Within PBE+D3(BJ), Cl4 Zr1 in P2/c is found to have a density of 2.809 g/cm^3, a unit-cell parameter a of 6.324 Å, a unit cell dimension b of 7.407 Å, a length of lattice vector c of 6.208 Å, a ∠(a, c) of the conventional cell of 108.6 degrees and an average nearest-neighbor distance around Zr (CN = 6) of 2.501 Å. In experiments on Cl4 Zr1 (P2/c), the density is 2.8 g/cm³ (specific gravity) and a = 6.361, b = 7.407, c = 6.256 Å (X-ray diffraction, on the paper's own axes). La1 Sc1 Tl9 Y1 in P3m1 was studied in PBEsol, where its density equals 11.34 g/cm^3, its average nearest-neighbor distance ⟨d<sub>NN</sub>⟩ equals 3.224 Å, its unit-cell parameter a equals 6.674 Å, its length of lattice vector c equals 8.020 Å, its average nearest-neighbor distance around La (CN = 12) equals 3.352 Å and its average nearest-neighbor distance around Y (CN = 12) equals 3.320 Å. KLaZrSnO6 in I4/mmm was studied in PBE, where its density equals 5.710 g/cm^3, its average nearest-neighbor distance ⟨d<sub>NN</sub>⟩ equals 2.218 Å, its unit-cell parameter a equals 5.827 Å, its length of lattice vector c equals 16.58 Å, its average nearest-neighbor distance around Sn (CN = 6) equals 2.069 Å and its average nearest-neighbor distance around Zr (CN = 6) equals 2.086 Å. ScFeO3 in R32 was studied in PBE (remark: not the ground state), where its density equals 4.381 g/cm^3, its average nearest-neighbor distance ⟨d<sub>NN</sub>⟩ equals 2.030 Å, its unit-cell parameter a equals 5.245 Å, its length of lattice vector c equals 14.20 Å and its average nearest-neighbor distance around Sc (CN = 6) equals 2.133 Å. In in I4/mmm was studied in r²SCAN, where its density equals 7.236 g/cm^3, its average nearest-neighbor distance ⟨d<sub>NN</sub>⟩ equals 3.315 Å and its shortest interatomic distance d<sub>min</sub> equals 3.315 Å. In the lab, it shows a density of 7.31 g/cm³ (A6, 298 K). Cd6Zn4S6Te3Se in P1 was studied in PBEsol, where its density equals 5.248 g/cm^3, its average nearest-neighbor distance ⟨d<sub>NN</sub>⟩ equals 2.457 Å, its unit-cell parameter a equals 7.095 Å, its unit cell dimension b equals 8.302 Å, its length of lattice vector c equals 9.358 Å and its average nearest-neighbor distance around Se (CN = 4) equals 2.627 Å. Within PBEsol, Fe1 Ru1 in C2/m is found to have a density of 11.15 g/cm^3, an average nearest-neighbor distance ⟨d<sub>NN</sub>⟩ of 2.489 Å, a unit-cell parameter a of 9.196 Å, a unit cell dimension b of 2.596 Å, a length of lattice vector c of 4.419 Å and a ∠(a, c) of the conventional cell of 117.7 degrees. Within PBE, SnPbSi4C5Ge in Pm is found to have a density of 5.541 g/cm^3, an average nearest-neighbor distance ⟨d<sub>NN</sub>⟩ of 1.974 Å, a unit-cell parameter a of 5.985 Å, a unit cell dimension b of 3.312 Å, a length of lattice vector c of 8.632 Å and a ∠(a, c) of the conventional cell of 91.42 degrees. Within PBEsol, Ag1 C4 Li3 Mg2 O12 in P1 is found to have a density of 3.198 g/cm^3, an average nearest-neighbor distance ⟨d<sub>NN</sub>⟩ of 1.498 Å, a unit-cell parameter a of 4.803 Å, a unit cell dimension b of 6.081 Å, a length of lattice vector c of 7.765 Å and an average nearest-neighbor distance around Ag (CN = 3) of 2.284 Å. Within PBE, Hf2 Nb1 Zn6 Zr3 in Cmm2 is found to have a density of 8.467 g/cm^3, an average nearest-neighbor distance ⟨d<sub>NN</sub>⟩ of 2.792 Å, a unit-cell parameter a of 4.278 Å, a unit cell dimension b of 12.82 Å, a length of lattice vector c of 7.982 Å and an average nearest-neighbor distance around Hf (CN = 12) of 3.043 Å. Within r²SCAN, As1 N3 Nb4 in C2 is found to have a density of 8.008 g/cm^3, an average nearest-neighbor distance ⟨d<sub>NN</sub>⟩ of 2.275 Å, a unit-cell parameter a of 4.303 Å, a unit cell dimension b of 10.91 Å, a length of lattice vector c of 4.320 Å and a ∠(a, c) of the conventional cell of 92.31 degrees. Within PBE, Ge1 O12 Si2 Sn3 in P2 is found to have a density of 4.181 g/cm^3, an average nearest-neighbor distance ⟨d<sub>NN</sub>⟩ of 1.752 Å, a unit-cell parameter a of 5.889 Å, a unit cell dimension b of 5.370 Å, a length of lattice vector c of 8.572 Å and a ∠(a, c) of the conventional cell of 97.45 degrees. Within PBE, MgH2WO5 in P-1 is found to have a density of 4.327 g/cm^3, an average nearest-neighbor distance ⟨d<sub>NN</sub>⟩ of 1.551 Å, a unit-cell parameter a of 5.763 Å, a unit cell dimension b of 5.903 Å, a length of lattice vector c of 7.016 Å and an average nearest-neighbor distance around W (CN = 4) of 1.800 Å. Al2 As5 Ga4 Sb1 in Cm was studied in PBEsol, where its density equals 4.836 g/cm^3, its average nearest-neighbor distance ⟨d<sub>NN</sub>⟩ equals 2.467 Å, its unit-cell parameter a equals 17.66 Å, its unit cell dimension b equals 4.070 Å, its length of lattice vector c equals 8.142 Å and its ∠(a, c) of the conventional cell equals 103.3 degrees. Within PBE+D3(BJ), Re3 S4 Se4 W1 in R3m is found to have a density of 9.049 g/cm^3, an average nearest-neighbor distance ⟨d<sub>NN</sub>⟩ of 2.438 Å, a unit-cell parameter a of 6.348 Å, a length of lattice vector c of 18.72 Å, an average nearest-neighbor distance around W (CN = 6) of 2.483 Å and an average nearest-neighbor distance around Re (CN = 6) of 2.467 Å. Within PBE+D3(BJ), Hf1 I8 Zr1 in P2 is found to have a density of 5.372 g/cm^3, an average nearest-neighbor distance ⟨d<sub>NN</sub>⟩ of 2.770 Å, a unit-cell parameter a of 7.004 Å, a unit cell dimension b of 8.347 Å, a length of lattice vector c of 7.161 Å and a ∠(a, c) of the conventional cell of 108.4 degrees.